First-principles data

r2SCAN run on LaPdGe (space group P6_3/mmc) finished: ρab (phonon-limited, 300 K) = 55.49 uOhm cm, phonon contribution to the c-axis resistivity at 300 K = 283.7 uOhm cm, electron-phonon coupling constant λ = 1.601, electron MFP at 300 K = 2.346 nm
SevenNet-0 (machine-learned potential) run on Sn3Si7 (space group I-4m2), biaxial ε∥ = -1.5%, (001) plane (remark: doubtful: it relaxed to a cell whose proportions differ from the given one's by over 8%) finished: atomic volume = 23.8 A^3/atom
r2SCAN+D3(BJ) run on ZrSe5 (space group Cmcm) finished: E_form = -0.79 eV per atom
LDA run on Co4Pt (space group Immm), with the lattice vectors of Co4Ni finished: calculated band gap = 0.00 eV
rVV10 run on NbSe2 (space group C2/m) finished: atomic volume = 22.6 A^3/atom [experiment: NbSe2 (P-6m2): volume 22.24 Å³/atom (diffraction)]
GFN1-xTB (tight binding) run on 6H-SiC, biaxial ε∥ = -0.5%, (10-10) plane finished: atomic volume = 11.2 A^3/atom [experiment: unstrained SiC (6-layer polytype, P63mc): volume 10.36 Å³/atom (diffraction)]
PBEsol run on KSrP (space group F-43m) finished: lowest optical phonon frequency at Γ (imaginary shown as negative) = 132.2 cm-1, ε∞ (isotropic average) = 5.630, direction-averaged lattice contribution to the thermal conductivity at 300 K = 3.916 W m⁻¹ K⁻¹, isotopically pure lattice thermal conductivity κ_pure at 300 K, averaged over x, y and z = 3.933 W m⁻¹ K⁻¹, long-wavelength index of refraction (isotropic average) = 2.373, birefringence (ne − no) = 0.000
r2SCAN+D3(BJ)-ATM run on InBiV2O8 (space group I-4m2) finished: direction-averaged hole mass mh (harmonic mean) = 1.340 mₑ, maximum zone-centre vibrational frequency of the computational cell = 912.4 cm-1
PBEsol+SOC run on Ti3RhCo2 (space group P4/mmm) (remark: doubtful) finished: largest atomic spin magnetic moment = 0.397 μB
TASK run on ScAgS2 (space group C2) finished: calculated band gap = 1.64 eV
PET-OMAD-S (machine-learned potential) run on Zr4PdAu (space group I422) finished: E_form = -0.43 eV per atom
r2SCAN run on Al2CO (space group R-3m), +2% biaxial strain in the (11-20) plane finished: atomic volume = 10.2 A^3/atom
r2SCAN run on Cd2HgZnTe4 (space group Pm) finished: average electron effective mass = 0.07 mₑ
HSE06 run on LuTaSe4 (space group P2/c) finished: mass density = 7.591 g cm⁻³, average nearest-neighbor distance = 2.560 Å, a-axis lattice constant = 6.472 Å, b-axis length = 6.941 Å, lattice parameter c = 6.725 Å, β (conventional cell) = 103.4 deg
HSE06 run on Ba3Zn (space group P4/mmm) finished: atomic volume = 50.6 A^3/atom
PET-OMat-S (machine-learned potential) run on SrNi2In2 (space group I4/mmm) finished: atomic volume = 21.2 A^3/atom